Calculated properties

Within CHGNet 0.3.0 (machine-learned potential), Na2InBiI6 in R3 is found to have a volume of 43.7 Å³/atom. Within r2SCAN+D3(BJ)-ATM, C7H3ClN2O2 in P-1 (at 4.5 GPa) is found to have a volume of 10.1 Å³/atom. Measurements on C7H3ClN2O2 (P-1) at ambient pressure find a volume of 12.91 Å³/atom (294 K, diffraction). Within DFT (PBEsol), Mn3IrRhSe8 in Cm (remark: not the ground state) is found to have a volume of 20.8 Å³/atom. tetragonal CrIr2Zn in P4/mmm, No. 123 was studied in vdW-DF-cx, where its volume equals 13.3 Å³/atom. Mo2RuNiSi2 in Ima2 was studied in r2SCAN meta-GGA, where its volume equals 15.2 Å³/atom. Within DFT-LDA, trigonal CdCl6CsIn in P312, No. 149 is found to have a volume of 30.2 Å³/atom. rhombohedral F6GeTe in R-3, No. 148 was studied in DFT-LDA, where its volume equals 19.1 Å³/atom. Ta3CoAu2Zn6 in Cmmm was studied in PET-OMat-S (machine-learned potential) (remark: not the ground state), where its volume equals 15.5 Å³/atom. Within DFT (PBEsol), monoclinic CrPd2Zn6 in C2/m, No. 12 is found to have a volume of 13.9 Å³/atom. Within MEAM (force field), Cr3Fe5 in Cmmm (+2% biaxial strain in the (001) plane) is found to have a volume of 11.9 Å³/atom. Within MACE-MPA-0 (machine-learned potential), VN in I4/mmm is found to have a volume of 8.4 Å³/atom. In experiments on VN (Fm-3m), the volume is 8.77 Å³/atom (diffraction). Within PET-OMat-S (machine-learned potential), orthorhombic Ba2CuO3 in Immm, No. 71 (ε_biax = +2.4% in the (001) plane) is found to have a volume of 18.2 Å³/atom.